Computed values

Formula	Space group	Method	Volume [Å³ per atom]	measured
In2AlAs2Sb	P3m1	DFT (PBEsol)	29	-
In4Se3S	Pm	DFT (PBEsol)	25	-
Mg3ZnSe4	Cmmm	DFT (PBEsol)	20	-
ZrTi4N5	Immm	DFT (PBEsol)	10	-
Ge2N2O	Cmc21	DFT (PBE)	14	volume = 13.68 Å³/atom (diffraction)
InGaSTe	Pmn21	DFT (PBEsol)	25	-
Ag2As2S3Te3	Cm	DFT (PBEsol)	25	-
Hf3SnGe2Si2O16	P1	DFT (PBEsol)	22	-
disilicon carbide (Si2C)	C2221	DFT (PBE)	12	-
Cs5Sr2Sb3	I4/mmm	AM05	48	-
Hf2ZrSiO8	I-4	DFT (PBEsol)	11	-
Al3GaP4	Cm	PET-MAD-S 1.6 (machine-learned potential)	21	-
SnGe2Si7	P1	DFT (PBE)	22	-
Ni3In2Sb2	C2/m	PET-OMat-S (machine-learned potential)	18	-
IrCoSi2	P21	DFT (PBE)	12	-
CsKCd2Cl6	Fm-3m	MACE-MPA-0 (machine-learned potential)	30	-
CaAg	Cmcm	PBE+D3(BJ)	26	volume = 27.05 Å³/atom (diffraction)
PdNiAg2	Pmmm	DFT (PBE)	15	-
rubidium fluoride (RbF)	Fm-3m	SevenNet-0 (machine-learned potential)	23	volume = 22.43 Å³/atom (diffraction)
tuite (Ca3P2O8)	-	PBEsol+D3(BJ)	11	volume = 11.42 Å³/atom (diffraction)
Hf2SnSiO8	I-4m2	DFT (LDA)	12	-
PbSi2CGe2	Cm	PET-OMat-S (machine-learned potential)	21	-
MnFeTe2	P-4m2	rev-vdW-DF2	22	-
wurtzite mercury selenide	-	PET-OMAD-S (machine-learned potential)	29	HgSe (F-43m): volume = 28.07 Å³/atom (diffraction)
Mo2SeS3	Cm	PBE+D3(BJ)	18	-
Cd3HgTe3S	Cm	Stillinger-Weber (force field)	31	-
YGa3O6	R3	DFT (PBE)	11	-
Ba2Si3Ge	Imm2	PET-OMAD-S (machine-learned potential)	25	-
SiSn	P63mc	DFT (r2SCAN)	27	-
hexagonal tungsten mononitride	P-6m2	PET-OMat-S (machine-learned potential)	10	volume = 10.23 Å³/atom (diffraction)
PtIn2Zn	P4/mmm	DFT (PBEsol)	18	-
InGaO3	Cm	DFT (LDA)	12	InGaO3 (P63/mmc): volume = 11.42 Å³/atom (diffraction)